Calculated properties

| Formula | Symmetry | Case | measured | Theory | Result |
|---|---|---|---|---|---|
| UO2 | Fm-3m | - | volume 13.63 Å³/atom (diffraction) | RPBE | mean atomic volume 13.6 A^3/atom |
| filled skutterudite CeRu4P12 | - | - | a = 8.038 Å (X-ray diffraction) | RPBE | a-axis lattice constant 8.126 Å |
| hexagonal Lu | No. 194 | - | a = 3.5, c = 5.55 Å (cph) | revPBE | a-axis lattice constant 3.543 Å; lattice parameter c 5.531 Å |
| antiferroelectric orthorhombic NaNbO3 | No. 57 | single point on the r2SCAN geometry | band gap 3.28 eV (approximate) | PBE0 | theoretical bandgap energy 4.62 eV |